At the PBE level, AgSe(110) surface in F$\bar{4}$3m, #216 (8.4 Å film) shows a theoretical band gap of 0.0 eV.

At the r²SCAN level, Si$_4$Sn$_3$Ge in P$\bar{4}$3m, #215 shows a theoretical band gap of 0.2 eV.

According to LDA, Al$_6$VY in I4mm, #107 has a theoretical band gap of 0.0 eV.

According to PBEsol, L10 CuNi(101) surface (12.0 Å film) has a theoretical band gap of 0.0 eV.

According to optB86b-vdW, C54 TiSi$_2$(001) surface in Fddd, #70 (8.4 Å film) has a theoretical band gap of 0.0 eV. In experiments on bulk TiSi2 (Fddd), the band gap is 0 eV (a metal, no gap).

According to HSE06@PBE, wurtzite AlN in P6$_3$mc, #186 has a theoretical band gap of 5.5 eV. Experiment gives it a band gap of 6.1 eV (direct).

At the PBE level, SnNbSe$_2$S$_2$ in P2/m, #10 shows a theoretical band gap of 0.0 eV.

According to HSE06@PBE, B$_2$NP(11$\bar{2}$0) surface in R3m, #160 (8.6 Å film) has a theoretical band gap of 1.2 eV.

According to HSE06@PBE, an ultrathin sheet of Mo$_4$SSe$_7$ in Cm, #8 (1 layer) has a theoretical band gap of 1.9 eV.

At the HSE06@PBE level, a nanosheet of rhombohedral Bi₂SSeTe in R3m (N = 2 layers) shows a theoretical band gap of 0.8 eV.

According to HSE06, Ge$_5$STe$_4$(010) surface in Cm, #8 (4.1 Å film) has a theoretical band gap of 0.9 eV.

At the r²SCAN+D4 level, In$_2$SeS in P3m1, #156 shows a theoretical band gap of 0.9 eV.

At the PBEsol level, In$_3$P$_2$Sb(100) surface in I$\bar{4}$m2, #119 (8.6 Å film) shows a theoretical band gap of 0.7 eV.

At the LAK level, an ultrathin sheet of W$_3$S$_4$Se$_2$ in Cm, #8 (1 layer) shows a theoretical band gap of 2.0 eV.

At the PBEsol level, Hg3PbS4 in Pm-3m shows a theoretical band gap of 0.0 eV.

According to HSE06@PBE, 2H-SnS$_2$ has a theoretical band gap of 2.1 eV. Experimentally, SnS2 (P-3m1) has a band gap of 2.2 eV (2H, indirect).

According to HSE06, a (11$\bar{2}$0)-oriented film of MgTe (about 9 Å thick) has a theoretical band gap of 3.5 eV.

According to PBE+D3(BJ), the (110) surface of GeO2 in C2221 (13.2 Å film) has a theoretical band gap of 0.7 eV. Measurements on bulk GeO2 (rutile, P42/mnm) find a band gap of 4.68 eV (10 K, optical absorption).

At the PBE level, Cd$_3$ZnS$_2$Se$_2$ in Fmm2, #42 shows a theoretical band gap of 0.8 eV.

According to LDA, L12 Cu$_3$Al(111) surface in Pm$\bar{3}$m, #221 (8.5 Å film) has a theoretical band gap of 0.0 eV.

At the rVV10 level, ThB$_{12}$(001) surface in Fm$\bar{3}$m, #225 (11.3 Å film) shows a theoretical band gap of 0.0 eV.

At the PBE level, FeBr$_3$ in R$\bar{3}$, #148 shows a theoretical band gap of 0.2 eV.

According to PBEsol, In$_5$P$_2$Sb$_3$(100) surface in Imm2, #44 (8.9 Å film) has a theoretical band gap of 1.0 eV.

According to PBE, a (11$\bar{2}$0)-oriented film of Ga$_2$La (about 8 Å thick) (remark: doubtful: the cell isn't fully relaxed) has a theoretical band gap of 0.0 eV.